## MnFe3Pt5Ni7 [P2, No. 3]
PBEsol results
net moment: 1.19 μB/atom

## HfSTe [P3m1, No. 156]
rev-vdW-DF2 results
energy of formation: -1.32 eV/atom

## Ta2SiC [P4/mmm, No. 123]
LDA results
density of states within about 0.4 eV of the Fermi level: 0.470 states/eV per atom

## Y2Sc3AlN6 [Cm, No. 8]
PET-OMat-S (machine-learned potential) results
bulk modulus: 166 GPa

## Sn2SSe3 [P3m1, No. 156], nitrogen incorporated on the sulfur sublattice (N_S), 1 in 4
PBE+D3(BJ) results
lattice constant a: 3.787 Å
lattice constant c: 11.44 Å
mean distance from the doped site to its 3 nearest neighbours: 2.209 Å
change in volume per atom: -4.316 %

## cubic ZnS, selenium incorporated on the sulfur sublattice (Se_S), 1 in 16
PBE results
calculated widest gap near the Fermi level: 2.145 eV
calculated gap between filled and empty levels: 2.145 eV
lab value: undoped ZnS (sphalerite, F-43m): band gap = 3.6 eV

## ThNi2 [Fd-3m, No. 227], gold incorporated on the nickel sublattice (Au_Ni), 1 in 16
vdW-DF-cx results
remark: doubtful: it includes the strain energy of another functional's geometry
substitution energy: 0.12 eV

## zinc-blende BP [F-43m, No. 216], neutral antisite phosphorus on the boron sublattice (P_B), 54-atom cell, P-rich
PBE results
remark: doubtful
defect formation energy: 2.65 eV

## W2Re (001) surface [Fmmm, No. 69], 13.2 Å film
EAM (force field) results
surface energy: 2.50 J/m2

## Sc2O3 [R-3c]
PBE results
volume: 11.9 Å³/atom
lab value: Sc2O3 (Ia-3): volume = 11.96 Å³/atom (diffraction)

## Hf3Zr2C5 [R-3m, No. 166]
SevenNet-l3i5 (machine-learned potential) results
energy of formation: -0.94 eV/atom

## rutile-type SiO2
r²SCAN results
calculated band gap: 6.54 eV
lab value: optical gap = 8.75 eV (single crystal, 290 K, optical absorption threshold)

## C15 TaCo2 [Fd-3m], Ni substituting for Co, 1 in 16
PBE results
lattice constant a: 6.727 Å
mean distance from the doped site to its 6 nearest neighbours: 2.385 Å
change in volume per atom: 0.090 %

## LaCo2B2 [I4/mmm, No. 139]
PBEsol results
lattice constant a: 3.559 Å
lattice constant c: 10.11 Å
lab value: a = 3.619 Å (298 K)

## AuBr [P42/ncm], Pt substituting for Au, 25% Pt
LDA results
calculated gap between filled and empty levels: 0.000 eV

## TlVC2 (11-20) surface [R3m, No. 160], 5.2 Å film
PBE results
electron affinity: 4.28 eV